compound	space group	case	expt.	theory	result
monoclinic MnLi2O3	-	ε_biax = -1.5% in the (001) plane	MnLi2O3 (C2/m): a = 4.937, b = 8.532, c = 5.03 Å (diffraction, on the paper's own axes); unstrained MnLi2O3 (monoclinic C/2m, C2/m): density 3.868 g/cm³ (powder, pycnometry)	DFT-LDA	length of lattice vector a 4.760 Å; b-axis length 8.231 Å; c-axis lattice parameter 4.926 Å; ρ_calc 4.251 g/cm^3; nearest-neighbor distance averaged over all atoms 1.907 Å; minimum distance from O to its nearest neighbors 1.867 Å
ordered GaTe0.5Se0.5	P-6m2	under 4 GPa pressure	-	PBE+D3(BJ)	length of lattice vector a 3.835 Å; c-axis lattice parameter 15.53 Å; ρ_calc 5.810 g/cm^3; nearest-neighbor distance averaged over all atoms 2.473 Å; minimum distance from Te to its nearest neighbors 2.601 Å; longest Te bond length in the first coordination shell 2.601 Å
magnesium zinc oxide (MgZn6O7)	R3m	ε_biax = +3% in the (0001) plane	-	GGA-PBEsol	length of lattice vector a 3.324 Å; c-axis lattice parameter 53.82 Å; ρ_calc 5.114 g/cm^3; nearest-neighbor distance averaged over all atoms 1.987 Å; minimum distance from Mg to its nearest neighbors 1.988 Å; longest Mg bond length in the first coordination shell 1.998 Å
WGeSi	I4mm	under 12 GPa pressure	-	r²SCAN	length of lattice vector a 3.209 Å; c-axis lattice parameter 7.874 Å; ρ_calc 11.65 g/cm^3; nearest-neighbor distance averaged over all atoms 2.591 Å; minimum distance from Ge to its nearest neighbors 2.589 Å; longest Ge bond length in the first coordination shell 2.640 Å
rock-salt GeSe	-	-	a = 5.73 Å (high-temperature cubic B1); GeSe (orthorhombic, Pnma): density 5.6 g/cm³ (298 K)	rev-vdW-DF2	length of lattice vector a 5.639 Å; ρ_calc 5.616 g/cm^3; nearest-neighbor distance averaged over all atoms 2.819 Å; closest interatomic contact involving germanium 2.819 Å
alpha-Ga2O3	R-3c	uniaxially strained by +0.75% along [1-100]	unstrained Ga2O3 (R-3c): a = 4.982, c = 13.433 Å (powder); unstrained Ga2O3 (α, R-3c): density 6.44 g/cm³ (X-ray density)	GGA-PBEsol	length of lattice vector a 5.031 Å; c-axis lattice parameter 13.44 Å; ρ_calc 6.376 g/cm^3; nearest-neighbor distance averaged over all atoms 1.930 Å; minimum distance from O to its nearest neighbors 1.928 Å; longest O bond length in the first coordination shell 2.093 Å
Zn2As2O7	C2/m	under 3 GPa pressure	-	GGA-PBE	length of lattice vector a 6.641 Å; b-axis length 8.556 Å; c-axis lattice parameter 4.836 Å; ρ_calc 4.881 g/cm^3; nearest-neighbor distance averaged over all atoms 1.770 Å; mean distance between the arsenic site and the 4 closest atoms 1.716 Å
TaYBr7Cl	P1	ε_biax = -2.4% in the (100) plane	-	PBE+D3(BJ)	length of lattice vector a 6.550 Å; c-axis lattice parameter 7.593 Å; ρ_calc 4.533 g/cm^3; nearest-neighbor distance averaged over all atoms 2.535 Å; minimum distance from Cl to its nearest neighbors 2.409 Å; longest Cl bond length in the first coordination shell 2.409 Å
Zn4InFeO7	P63/mmc	-	a = 3.294, c = 32.99 Å ((1,4)-type)	PBE+U	length of lattice vector a 3.342 Å; c-axis lattice parameter 33.48 Å
ordered NiGe0.5Si0.5	Pmn21	uniaxially strained by +1.2% along [001]	-	GGA-PBE	length of lattice vector a 3.367 Å; b-axis length 5.330 Å; c-axis lattice parameter 5.810 Å; ρ_calc 6.947 g/cm^3; nearest-neighbor distance averaged over all atoms 2.325 Å; minimum distance from Ge to its nearest neighbors 2.369 Å
Fe-Co-Pt compound Fe3Co2Pt	P4/mmm	ε_biax = -1.5% in the (001) plane	-	GGA-PBEsol	length of lattice vector a 3.711 Å; c-axis lattice parameter 10.20 Å; ρ_calc 11.36 g/cm^3; nearest-neighbor distance averaged over all atoms 2.488 Å; minimum distance from Co to its nearest neighbors 2.418 Å; longest Co bond length in the first coordination shell 2.625 Å
BiVS4	P-6m2	-	-	PBE+D3(BJ)	length of lattice vector a 3.414 Å; c-axis lattice parameter 11.88 Å; ρ_calc 5.373 g/cm^3; nearest-neighbor distance averaged over all atoms 2.567 Å; minimum distance from S to its nearest neighbors 2.421 Å; longest S bond length in the first coordination shell 2.714 Å
europium cobalt tantalum oxide (Eu3CoTa2O9)	P-3m1	-	-	PBE+U	length of lattice vector a 5.709 Å; c-axis lattice parameter 7.043 Å
hcp Mg	P63/mmc	ε_biax = +2% in the (0001) plane	unstrained Mg (HCP, P63/mmc): density 1.74 g/cm³ (298 K); unstrained Mg (P63/mmc): a = 3.209, c = 5.21 Å (298 K)	GGA-PBEsol	length of lattice vector a 3.252 Å; c-axis lattice parameter 5.058 Å; ρ_calc 1.742 g/cm^3; nearest-neighbor distance averaged over all atoms 3.150 Å; minimum distance from Mg to its nearest neighbors 3.150 Å; longest Mg bond length in the first coordination shell 3.252 Å
MgSiO3	C2/m	+1.5% biaxial strain in the (100) plane	unstrained MgSiO3 (enstatite, Pbca): density 3.194 g/cm³ (X-ray density)	DFT-LDA	length of lattice vector a 12.17 Å; b-axis length 2.926 Å; c-axis lattice parameter 5.652 Å; ρ_calc 3.378 g/cm^3; nearest-neighbor distance averaged over all atoms 1.705 Å; minimum distance from Si to its nearest neighbors 1.598 Å
niobium molybdenum nitride (NbMoN2)	P-3m1	uniaxially strained by -3% along [0001]	-	r²SCAN	length of lattice vector a 2.914 Å; c-axis lattice parameter 5.580 Å; ρ_calc 8.776 g/cm^3; nearest-neighbor distance averaged over all atoms 2.179 Å; minimum distance from Nb to its nearest neighbors 2.200 Å; longest Nb bond length in the first coordination shell 2.200 Å
ordered Ge0.2Si0.8	R3m	uniaxially strained by +2% along [0001]	-	GGA-PBE	length of lattice vector a 3.891 Å; c-axis lattice parameter 48.71 Å; ρ_calc 2.885 g/cm^3; nearest-neighbor distance averaged over all atoms 2.392 Å; minimum distance from Ge to its nearest neighbors 2.407 Å; longest Ge bond length in the first coordination shell 2.457 Å
rhombohedral Al4C3	R-3m	-1% uniaxial strain along [0001]	unstrained Al4C3 (D71, R-3m): a = 3.339, c = 24.996 Å, density 2.95 g/cm³	GGA-PBE	length of lattice vector a 3.360 Å; c-axis lattice parameter 24.88 Å; ρ_calc 2.948 g/cm^3; nearest-neighbor distance averaged over all atoms 1.968 Å; minimum distance from C to its nearest neighbors 1.917 Å; longest C bond length in the first coordination shell 2.178 Å
ordered Sn0.5Ge0.5	Imm2	uniaxially strained by +2% along [010]	-	r²SCAN	length of lattice vector a 4.317 Å; b-axis length 4.421 Å; c-axis lattice parameter 18.32 Å; ρ_calc 5.452 g/cm^3; nearest-neighbor distance averaged over all atoms 2.624 Å; minimum distance from Ge to its nearest neighbors 2.547 Å
In2Ga3N5	R3m	-2.4% biaxial strain in the (0001) plane	-	GGA-PBEsol	length of lattice vector a 3.234 Å; c-axis lattice parameter 41.49 Å; ρ_calc 6.747 g/cm^3; nearest-neighbor distance averaged over all atoms 1.978 Å; minimum distance from Ga to its nearest neighbors 1.909 Å; longest Ga bond length in the first coordination shell 1.975 Å
palladium germanide (Pd2Ge)	P63/mmc	under 6 GPa pressure	Pd2Ge (Fe2P type, P-62m) at ambient pressure: density 10.69 g/cm³ (X-ray density)	GGA-PBE	length of lattice vector a 4.286 Å; c-axis lattice parameter 5.577 Å; ρ_calc 10.68 g/cm^3; nearest-neighbor distance averaged over all atoms 2.579 Å
Co-Pt-Pd compound Co4Pt3Pd	Pmmm	under 16 GPa pressure	-	GGA-PBEsol	length of lattice vector a 2.603 Å; b-axis length 5.207 Å; c-axis lattice parameter 7.162 Å; ρ_calc 15.87 g/cm^3; nearest-neighbor distance averaged over all atoms 2.566 Å; minimum distance from Co to its nearest neighbors 2.564 Å
AuTe2Cl	Cmcm	-	a = 4.02, b = 11.867, c = 8.773 Å (diffraction, on the paper's own axes)	GGA-PBE	length of lattice vector a 4.116 Å; b-axis length 12.54 Å; c-axis lattice parameter 8.774 Å; ρ_calc 7.152 g/cm^3; nearest-neighbor distance averaged over all atoms 2.848 Å; minimum distance from Cl to its nearest neighbors 3.242 Å
LiMgC12	P6/mmm	-	-	GGA-PBE	length of lattice vector a 4.352 Å; c-axis lattice parameter 7.492 Å; ρ_calc 2.369 g/cm^3; nearest-neighbor distance averaged over all atoms 1.574 Å